Calculated properties

Calculations on Hf12O23 (Pmm2) (spin-paired calculation) with r²SCAN yield an E_form of -3.66 eV atom⁻¹.
With r²SCAN+rVV10, we obtain for a (102)-oriented surface of BeHg3Se4 (I-42m) a surface energy per unit area of 0.37 J m⁻².
With r²SCAN+rVV10, we obtain for Zn3Tl2F8 (R-3m) a magnetic moment per atom of 0.00 μB/atom.
Calculations on ZnCaF4 (I41/a) with a hybrid's calculation of manganese's light (HSE06 ΔSCF on r²SCAN+U's structure, scaled to measurement) yield an emission energy E_em of Mn²⁺ of 2.257 eV.
Calculations on spinel cadmium indium sulfide with HSE yield a theoretical smallest direct gap of 2.43 eV and a theoretical energy gap including spin-orbit interaction of 2.29 eV. In experiments on it, the smallest direct gap is 2.47 eV (300 K, photovoltaic effect) and the band gap is 2.3 eV (thiospinel, powder, UV-vis/NIR diffuse reflectance).
With r²SCAN, we obtain for a (332)-oriented surface of Ce3Te4 (I-43d) a surface energy per unit area of 0.53 J m⁻².
Calculations on V_O[0] in Cu2Sr5O8 (I4/mmm) with r²SCAN+rVV10 yield a total magnetic moment difference (cell with one vacancy minus perfect cell) of 0.00 μB.
Calculations on In7V8WO32 (C2/m) with HSEsol yield a density of 5.01 g cm⁻³ and an E_compound − E_competing phases of 63 meV atom⁻¹.
Calculations on Co_Si in HgMgSi2As4 (I-4) with the study of a defect (r²SCAN, along one configuration coordinate) yield a FWHM of the defect emission band at 300 K of 0.17 eV.
With r²SCAN, we obtain for V_Bi[0] in BiSr2RbO5 (Immm) a total magnetic moment difference (cell with one vacancy minus perfect cell) of 1 μB.
Calculations on HfO2 (Pbcn) with DD-r²SCANH with spin-orbit coupling yield a theoretical energy band gap of 7.37 eV. As measured, HfO2 (monoclinic, P21/c) has a band gap of 5.8 eV.
With r²SCAN, we obtain for a (10-10)-oriented surface of AlBeLa3S7 (P63) a VBM depth below vacuum of 5.97 eV.
Calculations on Ru2MgY3 (P4/mmm) with r²SCAN yield a compression modulus of 68 GPa.
With HSE, we obtain for Ba6YCrB6O18 (R-3) a volume per atom of 13.8 A^3/atom.
With the study of doping limits (r²SCAN, against HSE06's band edges), we obtain for monazite-type strontium selenate a p-type pinning energy relative to the VBM of 1.78 eV.
With r²SCAN, we obtain for a (110)-oriented surface of PdNiSi2 (P21/m) (spin-paired calculation) a surface energy per unit area of 1.50 J m⁻².
Calculations on MnHfAs (Pnma) with r²SCAN yield a volume per atom of 15.9 A^3/atom.
With a hydrogen-like model (on r²SCAN's band mass), we obtain for Au_i in Sn7TiO16 (Immm) (remark: a hydrogen-like estimate) a donor ionization energy ΔE_D from the conduction band edge of 0.02 eV.
Calculations on GeP4Se8 (F-43m) with HSE yield a theoretical energy band gap of 0.60 eV.
With r²SCAN+rVV10, we obtain for Bi2Pd5 (C2/m) a shear modulus of elasticity of 31 GPa and a Young's modulus of 87 GPa.
With optB86b-vdW, we obtain for NbTlOI4 (C2) a magnetic moment per atom of 0.00 μB/atom.
Calculations on Rh36Ni23CoLa12 (P-6m2) with r²SCAN yield a theoretical energy band gap of 0.00 eV.
Calculations on InCd2AgS4 (Pmn21) with HSE yield a theoretical energy band gap of 1.89 eV.
With a Pourbaix diagram (r²SCAN, with tabulated energies of ions and oxides), we obtain for GaAg3Mg2 (Cmmm) (pH: 7) a ΔG_pbx (pH 7, 1.23 V) of 3.15 eV atom⁻¹, a fraction of non-O, non-H atoms dissolved or released as gas at pH 7 and 1.23 V of 83 % and a volume ratio of oxygen-containing solid products to the parent phase at pH 7 and 1.23 V of 0.2.